Q: What does MACE-MPA-0+D3(BJ) (machine-learned potential) give for zinc metastannate (ZnSnO3) [No. 160]?
A: The V/N is 12.1 Å3/atom.

Task: estimate the PBE+D3(BJ) result for selenium (Se) [No. 152] (+3.6% [0001]/[11-20] shear strain) (remark: without LO-TO splitting).
Answer: top zone-centre optical mode 205 1/cm
Experiment gives unstrained Se (trigonal, P3121) a highest zone-centre phonon of 237 cm⁻¹ (A1 mode, Raman scattering).

Q: What does MACE-MPA-0+D3(BJ) (machine-learned potential) give for BaAl2HfO6 [No. 123]?
A: The incompressibility is 186 GPa.

Task: estimate the GFN1-xTB (tight binding) result for WMoS4 [No. 187] (under biaxial strain of -2% in the (0001) plane) (remark: doubtful: it relaxed to a cell whose proportions differ from the given one's by over 8%).
Answer: V/N 16.7 Å3/atom

Q: What does DFT (PBE) give for RbLi4La [No. 191] (-3% uniaxial deformation along [0001])?
A: The electronic density of states near the Fermi level (within about 0.2 eV) is 0.886 states/eV per atom.

Task: estimate the DFT (PBEsol) result for IrO2 [P42/mnm].
Answer: electronic density of states near the Fermi level (within about 0.2 eV) 0.477 states/eV per atom, ħω_p (directional average) 3.917 eV, unscreened plasma energy in the basal plane 4.220 eV, c-axis unscreened plasma energy 3.225 eV, direction-averaged ρλ 11.87 10⁻¹⁶ Ω m² and ρλ figure of merit for basal-plane transport 10.65 10⁻¹⁶ Ω m²

Task: estimate the MACE-MPA-0 (machine-learned potential) result for γ-TaNO.
Answer: V/N 13.9 Å3/atom
Experimentally, it has a volume of 13.51 Å³/atom (diffraction).

Task: estimate the DFT (PBEsol) result for ScNiO3 [No. 146] (remark: doubtful: the cells may be in different spin or electronic states, so their differences needn't come from the stated change).
Answer: heat of formation -2.10 eV/atom